Simulation summary

## rhombohedral ordered Ga$_{0.8}$In$_{0.2}$N (R$\bar{3}$m, #166), fixed Sc$_4$InN$_5$ cell
PBEsol results
theoretical band gap E$_g$: 0.00 eV
experiment: Ga0.8In0.2N (alloy, P63mc): band gap = 2.58 eV (film, 51 nm, band-edge photoluminescence peak)

## orthorhombic BaPbHf$_2$O$_6$ (Amm2, #38)
HSE06 results
theoretical band gap E$_g$: 5.08 eV

## ordered NbSe$_{1.5}$S$_{0.5}$, two-dimensional (2D) nanosheet
HSE03 results
theoretical band gap E$_g$: 0.00 eV

## rock-salt LiCl (Fm-3m), +2% biaxial strain in the (111) plane
LDA results
theoretical band gap E$_g$: 6.16 eV
experiment: unstrained LiCl (Fm-3m): band gap = 9.5 eV (approximate, exciton absorption not clearly separated, optical absorption)